First-principles data

At the DFT (r2SCAN) level, lanthanum hexaboride (LaB6) (space group Pm-3m) shows a lowest optical-branch frequency at the BZ center (negative for an imaginary mode) of 191.2 cm-1. According to DFT (PBEsol), ordered Ge0.5Si0.5O2 (space group Cmmm) (ε_biax = +1.6% in the (001) plane) (remark: without LO-TO splitting) has a highest phonon wavenumber at q = 0 (without LO–TO splitting) of 842 cm-1. According to DFT (r2SCAN), lithium osmate (LiOsO3) (space group R-3c) (ε_biax = +3% in the (0001) plane) has a lattice strain Δd/d0 of the (0001) planes of -3.294 %. According to DFT (PBEsol), palladium monogermanide (PdGe) (space group P213) has a density of 9.654 g/cm³, a mean nearest-neighbor separation of 2.628 Å, a cell parameter a of 4.976 Å and an average distance from the Pd site to its 13 nearest neighbors of 2.853 Å. According to HSE06@PBE, InAl3P4 (space group Pm) (at 1.5 GPa) has a computed minimum vertical band gap of 2.458 eV. At the DFT (PBE) level, KLaHf2O6 (potassium lanthanum hafnium oxide) (space group P4/mmm) shows a volume of 14 Å^3/atom. According to DFT (PBE), NbTi3O8 (space group C2/m) (+1.5% biaxial strain in the (001) plane, other dimensions held) has a mean nearest-neighbor separation of 2.001 Å, a d_min(Nb–first shell) of 2.009 Å and a maximum first-shell Nb–neighbour separation r_max of 2.041 Å. At the DFT (r2SCAN) level, PtPdSi (platinum palladium silicide) (space group F-43m) ([001] axis strained uniaxially by -3%) (remark: without LO-TO splitting) shows a highest phonon wavenumber at q = 0 (without LO–TO splitting) of 331 cm-1. According to r2SCAN+rVV10, W2MoReSe8 (tungsten molybdenum rhenium selenide) (space group P3m1) (at a pressure of 8 GPa) has a magnetic moment of 0.0 μB/atom. At the optB88-vdW level, Mg2Cd3O5 (space group Imm2) (on the lattice of Mg2Zn3O5) shows a reciprocal of the direction-averaged inverse hole effective mass of 1.440 mₑ. According to DFT (PBE), V6Mn2Co4C (vanadium manganese cobalt carbide) (space group Fd-3m) has a cell parameter a of 10.64 Å. According to DFT (PBE), InAl5P6 (indium aluminum phosphide) (space group Cm) ([010] axis strained uniaxially by -1%) has a computed minimum vertical band gap of 1.905 eV. At the DFT (r2SCAN) level, Ni2In3 (space group P-3m1) (at 6 GPa) shows a mean density of states in a window of roughly ±0.2 eV centred on EF of 0.289 states/eV per atom. According to PBE+D3(BJ), B4N3P (space group Pmm2) has a ΔHf of -0.5 eV atom⁻¹. According to DFT (PBEsol), a freestanding sheet of SnTaS3Se (strained +1% along both in-plane axes) has a WF of 5.4 eV. According to DFT (PBE), HfZrTi2N4 (hafnium zirconium titanium nitride) (space group Cccm) has a ΔHf of -1.7 eV atom⁻¹. According to DFT (LDA), the Pt-Al compound Pt3Al7 (space group Im-3m) (at the lattice parameters of Pt3Ga7) has a mean nearest-neighbor separation of 2.542 Å and an average distance from the Al site to its first coordination shell of 2.641 Å. At the PBE+D3(BJ) level, SnMg2SiN4 (space group I-4) shows an electron band mass of 0.26 mₑ. At the PET-OMAD-S (machine-learned potential) level, Mg2CdPAs (space group P3m1) shows a ΔHf of -0.4 eV atom⁻¹. According to DFT (r2SCAN), alpha-hafnium metal has a volume of 22 Å^3/atom. When Hf (P63/mmc) is measured, the volume is 22.35 Å³/atom (diffraction). At the r2SCAN+D3(BJ) level, ordered MgS0.5Se0.5 (space group P3m1) ([0001] axis strained uniaxially by +2%) shows a strain-induced change in total energy of 1.741 meV per atom and a uniaxial stress (tension positive) of 1.234 GPa. According to PBE+D3(BJ), TiSnSe4 (titanium tin selenide) (space group P3m1) (at a pressure of 1.5 GPa) has a cell parameter a of 3.652 Å, a unit-cell parameter c of 11.68 Å, a density of 5.941 g/cm³ and a mean nearest-neighbor separation of 2.623 Å. At the DFT (PBE) level, MgCd3Se4 (space group Amm2) shows a lowest optical-branch frequency at the BZ center (negative for an imaginary mode) of 32.35 cm-1. At the optB86b-vdW level, ordered W0.5Mo0.5O3 (space group Amm2) (remark: doubtful: the gap is so narrow that the bands may be crossed or inverted) shows a computed energy gap of 0.1 eV.